a Nb1 O2(010) slab (P1̄) (8.6 Å slab) was studied in r²SCAN, where its specific surface energy equals 0.97 J m⁻². Within HISS, Fe4 Ni5 (I4/mmm) is found to have a net magnetization of 1.71 μ_B/atom. Ag1 Pt2 S3 (P3̄m1) was studied in SOGGA, where its formation energy equals -0.34 eV per atom. Within r²SCAN, B1 Co1 Rh2 Sc1 (P4/mmm) is found to have a N(E) within ~0.4 eV of EF of 0.294 states/eV per atom, a spin polarization ratio near the Fermi energy of -65.99 % and a maximum site-projected spin moment of 1.197 μB. alpha-NiMoO₄ (C2/m) was studied in LDA+U, where its maximum site-projected spin moment equals 1.757 μB. Experiment gives NiMoO4 (C2/m) an ordered moment of 1.62 μB (for Ni, 1.5 K, neutron powder diffraction). Within GGA-PBEsol, a Ni4 Sc5 Zn1(110) slab (P4/mmm) (4.5 Å slab) is found to have a specific surface energy of 1.37 J m⁻². Within BEEF-vdW, a (110) film of BaPdGa (about 10 Å thick (on the ordered crystal's own axes)) is found to have a N(E) within ~0.2 eV of EF of 0.668 states/eV per atom. Within HSE, As substituting for Se (site 2 of 2) in K1 Li2 Rb1 Se2 (P4mm) (1 in every 8 substituted) is found to have a net spin magnetization integrated over the cell of 1 μB and a maximum site-projected spin moment of 0.453 μB. Ag2 Ga1 Sn1 Sr1 (Imm2) was studied in GGA-PBEsol, where its N(E) within ~0.4 eV of EF equals 0.433 states/eV per atom. A (100) film of TaWMo (about 13 Å thick) was studied in SCAN+rVV10, where its N(E) within ~0.2 eV of EF equals 0.746 states/eV per atom. Within r²SCAN, Zn substituting for Fe (site 2 of 3) in Fe5 Hf6 Ni1 (C2/m) (1 in every 10 substituted) (remark: doubtful: the cells may be in different spin or electronic states, so their differences needn't come from the stated change) is found to have a unit-cell parameter a of 7.750 Å, a lattice constant b of 13.42 Å, a lattice parameter c of 4.475 Å, an average distance from the dopant site to its 8 nearest neighbors of 2.778 Å and an atomic volume change ΔΩ/Ω0 of 3.329 %. Al2 Ga1 P6 Sc3 (C222) was studied in HSE, where its formation energy equals -0.82 eV per atom. Within GGA-PBEsol, AgAl3AsPTe2 (I212121) is found to have a calculated band-gap energy of 0.59 eV. Within r²SCAN, a neutral Sn monovacancy in Si6 Sn1 (C2/m) (simulation box of 42 atoms) is found to have a net spin magnetization integrated over the cell of 2 μB and a maximum site-projected spin moment of 0.291 μB. A neutral Cl monovacancy in Cd1 Cl6 Cs2 Sr1 (Fm3̄m) (30-site supercell, all Δμ = 0 relative to the elemental phases) was studied in r²SCAN, where its ΔEf equals 4.05 eV. Within r²SCAN, Ti2RuNiBi2 (I-42d) is found to have a formation energy of -0.36 eV per atom. a N4 O1 Sr8(001) slab (F4̄3m) (16.2 Å slab) was studied in rSCAN (remark: doubtful: it includes the strain energy of another functional's geometry), where its specific surface energy equals 0.47 J m⁻². Within r²SCAN0, a neutral Si-on-C antisite (next to 4 Si) in C3 Si2 Ti1 (P3m1) (simulation box of 54 atoms) is found to have a calculated largest energy gap near the Fermi level of 1.979 eV and a calculated HOMO-LUMO gap of 1.979 eV. Within GGA-PBEsol, a P1 Pd2(110) slab (Fm3̄m) (10.0 Å slab) is found to have a work function φ of 4.78 eV. an Ag1 Au1 Zr2(110) slab (P4mm) (7.4 Å slab) was studied in r²SCAN, where its work function φ equals 4.12 eV. Within GGA-PBEsol, NpAsS (P4/nmm) is found to have a unit-cell parameter a of 3.802 Å, a lattice parameter c of 7.958 Å, a ρ_calc of 9.934 g/cm3, an average nearest-neighbour interatomic distance of 2.723 Å and a minimum distance between any two atoms of 2.688 Å. As measured, it has a = 3.883, c = 8.344 Å (ZrSiS type). The (100) surface of Zr2TiO6 (P42/mnm) (7.1 Å film) was studied in r²SCAN+D3(BJ)-ATM, where its ionisation energy equals 7.78 eV. a La1 Mn1 O6 Sb1(112̄0) slab (P312) (10.2 Å slab) was studied in r²SCAN+rVV10, where its maximum site-projected spin moment equals 2.808 μB. Rh3Ga (Pmmn) was studied in GGA-PBEsol, where its lowest zone-center optical phonon frequency (negative if imaginary) equals 97.30 cm-1. Within r²SCAN, Ga substituting for Al (site 1 of 3) in Al4 In3 Mg1 Sr2 (P4̄m2) (1 in every 16 substituted) is found to have a N(E) within ~0.4 eV of EF of 0.245 states/eV per atom. Ag substituting for Ti in K2NiF4-type Sr₂TiO₄ (1 in every 5 substituted) was studied in r²SCAN, where its unit-cell parameter a equals 3.926 Å, its lattice parameter c equals 12.52 Å, its average distance from the dopant site to its 6 nearest neighbors equals 2.039 Å and its atomic volume change ΔΩ/Ω0 equals 1.408 %. Within GGA-PBEsol, a (101̄0) thin film of Ga2 Mg6 Mn1 (≈14-Å-thick layer with the outermost Ga substituted by Sn, indices in the ordered crystal's lattice basis) is found to have a N(E) within ~0.2 eV of EF of 0.631 states/eV per atom, a spin polarization ratio near the Fermi energy of -33.15 % and a maximum site-projected spin moment of 3.211 μB. Within vdW-DF-cx, Fe substituting for Mn in Mn1 Se4 Ta2 (P1̄) (1 in every 4 substituted) is found to have a N(E) within ~0.4 eV of EF of 0.458 states/eV per atom, a spin polarization ratio near the Fermi energy of 18.56 %, a net spin magnetization integrated over the cell of 0.914 μB and a maximum site-projected spin moment of 3.999 μB. Co3 Ge2 Ru3 Si1 (P6̄2m) was studied in r²SCAN+rVV10 (remark: doubtful: the cell and its end members may not have kept one structure), where its ΔE_mix vs. P6̄2m Ru₆Ge₂Si and P6̄2m Co₆Ge₂Si equals -44.24 meV/atom. Within PBEsol+U, Br substituting for S (site 1 of 2) in Cs2Ni3S4 (P63/mmc) (1 in 16) is found to have a net spin magnetization integrated over the cell of 1 μB and a maximum site-projected spin moment of 0.545 μB. Within HSE, a (100) thin film of As2 Ca1 Co4 (film thickness ~14 Å, plane indexed on the ordered lattice) is found to have a N(E) within ~0.2 eV of EF of 0.187 states/eV per atom, a spin polarization ratio near the Fermi energy of 42.50 % and a maximum site-projected spin moment of 1.958 μB. Co5 Y1 (P6/mmm) was studied in LAK, where its N(E) within ~0.4 eV of EF equals 0.962 states/eV per atom, its spin polarization ratio near the Fermi energy equals -68.92 % and its maximum site-projected spin moment equals 1.845 μB. In the lab, Co5 Y1 (P6/mmm) shows an ordered moment of 1.72 μB (CaCu5 type, for Co, 3g site, neutron diffraction).